Computed values

crystal & symmetry & case & method & remark & result & experiment \\
\hline
rocksalt yttrium monoselenide & - & at 0.5 GPa & SCAN & - & density of states within about 0.2 eV of the Fermi level 0.489 states/eV per atom; mean Fermi velocity 8.639 10⁵ m/s & - \\
Li$_2$Fe$_2$SeO$_6$ & C2/m, no. 12 & - & r2SCAN & - & net moment 0.0 μB per atom & - \\
CoPdGe & P4/nmm & - & PBEsol & - & energy of formation -0.4 eV per atom & - \\
Hf3CN2 & C2/m & -3% biaxial strain in the (001) plane & r2SCAN & - & longest distance from Hf to its first shell of neighbours 2.320 Å; strain normal to the (001) plane 1.520 % & - \\
K$_2$ZrWO$_6$ & P4/mmm, no. 123 & at 9 GPa & PBE & - & density of states within about 0.2 eV of the Fermi level 0.098 states/eV per atom & - \\
Ba2Bi2O5 & P21/c & - & PBE & doubtful & hole mass (harmonic mean over directions) 1.265 m_e & - \\
Y2ZnZrO6 & P21/c & - & PBEsol & doubtful & hole mass (harmonic mean over directions) 1.195 m_e & - \\
SrAl$_2$SnO$_6$ & I$\bar{4}$2m, no. 121 & - & r2SCAN & - & mean electron mass 0.37 electron masses & - \\
silicon-III & - & - & LDA & - & volume 18 Å³ per atom & volume = 18.26 Å³/atom (diffraction) \\
ordered Hf$_{0.75}$Zr$_{0.25}$O$_2$ & P4/mmm, no. 123 & - & GLLB-SC & - & mean electron mass 1.05 electron masses & - \\
Fe5B2Si & I4/mcm & -2.4% biaxial strain in the (001) plane & LAK & - & net moment 1.4 μB per atom & unstrained Fe5B2Si (tetragonal Cr5B3-type, I4/mcm): saturation moment per atom = 1.169 μB (powder, 10 K, M(H) magnetisation) \\
Mg$_2$Ag$_3$In$_3$ & P$\bar{6}$m2, no. 187 & - & LDA & - & volume 19 Å³ per atom & - \\
CdPtGe$_2$O$_4$ & Cm, no. 8 & - & rev-vdW-DF2 & - & mean distance from the Pt site to its 4 nearest neighbours 2.215 Å & - \\
AuLi$_4$ & R$\bar{3}$m, no. 166 & - & PBE & without LO-TO splitting & top optical phonon 351 cm⁻¹ & - \\
NbZrTi2O8 & I-4m2 & - & AM05 & - & calculated band gap 0.0 eV & - \\
RuNiCu & Fmm2, no. 42 & with the lattice vectors of CoNiCu & LDA & - & density of states within about 0.2 eV of the Fermi level 1.236 states/eV per atom; mean Fermi velocity 2.888 10⁵ m/s & - \\
BiSbSe$_3$ & - & sheet, uniaxial strain ε$_{xx}$ = +1%, x ∥ shortest lattice vector & LDA & doubtful & electron affinity 5.3 eV & - \\
Ba$_4$FeNiO$_8$ & Pc, no. 7 & under biaxial strain of +2.25% in the (001) plane & PBE & - & lattice constant a 6.260 Å; lattice constant b 7.882 Å; lattice constant c 11.30 Å; density 5.380 g/cm³; mean distance to the nearest neighbour 2.050 Å; shortest distance from Fe to its first shell of neighbours 1.784 Å & - \\
Bi$_2$RuFeO$_6$ & C2/m, no. 12 & - & HSE03 & - & largest spin moment on one atom 4.188 μB & - \\
SrNi$_5$ & P6/mmm, no. 191 & - & PBE & - & density of states within about 0.2 eV of the Fermi level 1.214 states/eV per atom; spin polarisation near the Fermi level -47.41 %; largest spin moment on one atom 0.483 μB & - \\
ordered GeS$_{0.25}$Se$_{0.25}$Te$_{0.5}$ & Pm, no. 6 & - & r²SCAN+rVV10 & - & calculated smallest direct gap 0.874 eV & - \\
TaN (tantalum nitride) & P6$_3$/mmc, no. 194 & - & PBEsol & - & volume 11 Å³ per atom & volume = 9.89 Å³/atom (diffraction) \\
SbTaP2I2 & P-6m2, No. 187 & - & PBEsol & - & calculated band gap 0.0 eV & - \\
Ag3NbSe4 & Ima2 & - & PET-OMAD-S (machine-learned potential) & - & energy of formation -0.2 eV per atom & - \\